DFT results

dihafnium nitride (#164) was studied in r²SCAN, where its bulk modulus equals 189 GPa.

Within r²SCAN, AgZnSbTe4 (I-4) is found to have a bulk modulus of 23 GPa.

Within r²SCAN, CaGeSi4 (P-3m1) is found to have a bulk modulus of 74 GPa.

NaLiC12 (Immm) was studied in r²SCAN, where its bulk modulus equals 141 GPa.

Within r²SCAN, Re2C (P63/mmc) is found to have a bulk modulus of 425 GPa. Experimentally, it has a bulk modulus of 375 GPa (single crystal, single-crystal XRD under compression).

MgKBr3 (#148) was studied in r²SCAN, where its bulk modulus equals 22 GPa.

Within r²SCAN, KSbP2S6 (P1) is found to have a bulk modulus of 9 GPa.

Within r²SCAN, RhPTe (P213) is found to have a bulk modulus of 141 GPa.

ScY3O6 (#206) was studied in r²SCAN, where its bulk modulus equals 153 GPa.

Within r²SCAN, ZnAg2SiO4 (#4) is found to have a bulk modulus of 74 GPa.

Within r2SCAN+rVV10, Mo2LiO6 (#146) is found to have a bulk modulus of 114 GPa.

Within r2SCAN+U, MnMg3O4 (#221) is found to have a bulk modulus of 161 GPa.

Within r²SCAN, aluminum arsenate (#13) is found to have a bulk modulus of 247 GPa. Experimentally, AlAsO4 (trigonal, P3121) has a bulk modulus of 36 GPa.

sodium antimonate (#63) was studied in r²SCAN, where its bulk modulus equals 100 GPa.

Sr4Ga8Ge15 (I-42m) was studied in r2SCAN+rVV10, where its bulk modulus equals 67 GPa. When Sr4Ga8Ge15 (clathrate, Pm-3n) is measured, the bulk modulus is 64 GPa (298 K, RM).

Within r2SCAN+U, Mn2Ti3GeO12 (Cmmm) is found to have a bulk modulus of 240 GPa.